Computed values

Crystal  Space group  Case  Functional  Remark  Theoretical lowest direct bandgap [eV]  observed
InSbO3  R-3, no. 148  freestanding sheet, 3 layers  MS0  -  3.460  -
Ba2H3I  P-3m1  (11-20) surface, 11.1 Å film  WC  -  2.385  -
(001) KGaH2 surface  Cmcm, no. 63  18.0 Å film  WC  doubtful: the gap is so narrow that the bands may be crossed or inverted  0.253  -
CaP4  P21/c  (010) surface, 10.3 Å film  vdW-DF3-opt2  -  1.008  -
tin dichloride  C2/m, no. 12  freestanding sheet, 2 layers  optB86b-vdW  -  2.654  bulk SnCl2 (Pnma): band gap = 3.9 eV (300 K, diffuse reflectance)
(100) Pb4CdTe5 surface  C2/m, no. 12  15.4 Å film  HISS  -  1.193  -
pyrite-type SiN2  -  -  HSE06  -  7.461  -
Mg2PbS3  P-3m1  -  PBEsol+D3(BJ)  -  1.766  -